First-principles data

Crystal & Space group & System & measured & Theory & Remark & Result \\
\hline
AgCNS & C2/c, No. 15 & +1.5% [010]/[100] shear strain & - & DFT-r2SCAN & doubtful: it relaxed to a cell whose proportions differ from the given one's by over 8% & minimum optical phonon frequency ω_min at the Γ point (imaginary modes negative) 23.24 cm^-1; mean electronic dielectric constant ε_∞ 4.405; isotropically averaged refractive index n(λ → ∞) 2.099 \\
ScGa2AlN4 & P3m1 & - & - & DFT-r2SCAN & - & atomic volume 11.9 Å^3/atom \\
Rb2NbSeCl5 & I4mm, No. 107 & - & - & optB88-vdW & - & formation enthalpy -1.92 eV atom⁻¹ \\
GaAl2P3 & P3m1, No. 156 & at 1.5 GPa & - & WC+SOC & - & calculated energy gap 1.38 eV \\
quaternary Heusler VFeCoSi & - & - & - & PBEsol+SOC & - & density of states N(E) averaged over approximately E_F ± 0.2 eV 0.559 states/eV per atom; largest atomic spin magnetic moment 1.034 μ_B; magnitude of the largest atomic orbital magnetic moment 0.024 μ_B \\
TaPd & P4/nmm, No. 129 & biaxial ε_∥ = -3%, (001) plane & - & PET-OMat-S (machine-learned potential) & - & minimum optical phonon frequency ω_min at the Γ point (imaginary modes negative) 118.9 cm^-1 \\
WRu3 & Cmmm, No. 65 & keeping the WMo3 lattice & - & DFT-HSE06 & - & calculated energy gap 0.00 eV \\
Fe2CoSn3 & Cmmm, No. 65 & - & - & SevenNet-0 (machine-learned potential) & - & formation enthalpy -0.08 eV atom⁻¹ \\
K6F4BrCl & C2/m, No. 12 & - & - & SevenNet-l3i5 (machine-learned potential) & - & formation enthalpy -2.47 eV atom⁻¹ \\
C16 Zr2Ni & - & - & volume = 18.47 Å³/atom (diffraction) & EAM (force field) & - & atomic volume 17.8 Å^3/atom \\
Ca7MgSi4 & P-43m, No. 215 & - & - & r2SCANh & - & calculated energy gap 1.23 eV \\
YFe2SiP & I4mm, No. 107 & - & - & DFT-r2SCAN & - & formation enthalpy -0.74 eV atom⁻¹ \\